Cd₂Zn₂Y₂Mg [P-1, no. 2], P-1-ordered, unlike-pair fraction 43% by HSE03 -> calculated band gap 0.00 eV
zinc diselenide [Fm-3m, no. 225] by LDA -> calculated band gap 0.00 eV
ZnLiNaS₂ [P3m1, no. 156] by B3PW91 -> calculated band gap 3.40 eV; vs measured: ZnLiNaS2 (alloy, P-3m1): band gap 3.41 eV (UV-Vis transmission)
Ga₂Co₄VMg [P4/mmm, no. 123] by PBEsol -> calculated band gap 0.00 eV
Pt₂TaSe₃Te₃ [P3m1, no. 156] by mBEEF -> calculated band gap 0.00 eV
Mn2STe [Pmc21] by PBEsol -> calculated band gap 0.00 eV
Al₂Mn₃Si [Cmmm, no. 65], constrained to the Mn₃Al₂Ge lattice by LDA (VWN) -> calculated band gap 0.00 eV
NiPtRu₄ [Cm, no. 8], Cm-ordered, unlike-pair fraction 38% by HSE06 -> calculated band gap 0.00 eV
ordered CdS₀.₅Se₀.₅ [R-3m, no. 166], [1-100], [11-20] shear strain component = +3% by HSE06 -> calculated band gap 0.52 eV
Hf₂Cu₂In₂Se₅S [Pm, no. 6], uniaxially strained by +3% along [100], zero transverse strain by HSE06 -> calculated band gap 1.07 eV
AlRuTi [Amm2, no. 38], uniaxially strained by -3% along [001] by r2SCAN+rVV10 -> calculated band gap 0.00 eV
CoTiSr₄O₈ [Cmmm, no. 65] by HSE06 -> calculated band gap 2.15 eV
C₂₄H₁₈N₆ [P-1, no. 2], at 1 GPa by SCAN+rVV10 -> calculated band gap 0.25 eV
MgLaNi2Al2 [P-3m1], on the lattice of MgLaNi2Ga2 by HSE06 -> calculated band gap 0.00 eV
Fe₂S₃N [C2/m, no. 12], C2/m-ordered, unlike-pair fraction 50% by HSE12s -> calculated band gap 0.00 eV
palmierite-type barium orthovanadate by HSE06 -> calculated band gap 5.46 eV; vs measured: optical gap 4.0 eV (rhombohedral, fundamental absorption boundary, optical absorption)
Ca2LaScCu2Se6 [Pm] by revPBE0 -> calculated band gap 2.10 eV
CuNbS3 [R-3] by GW (G0W0@HSE06) -> calculated band gap 0.61 eV
In6GaN7 [R3], -2.4% uniaxial strain along [1-100] by PBEsol -> calculated band gap 0.00 eV
Sn2H2Cl4 [P21/c] by HSE06 -> calculated band gap 4.37 eV
Hf₇Zn₂O₁₆ [R-3, no. 148] by HSE06 -> calculated band gap 4.88 eV
ordered Al₀.₅Ga₀.₅Te [Cm, no. 8], -1.5% (001) biaxial strain by rVV10 -> calculated band gap 0.44 eV
CuAg [P4/mmm, no. 123], uniaxially strained by -2.25% along [110], zero transverse strain by r2SCAN -> calculated band gap 0.00 eV
AlTlMgTe₄ [I-4, no. 82], constrained to the MgInAlTe₄ lattice by PBE0 -> calculated band gap 1.85 eV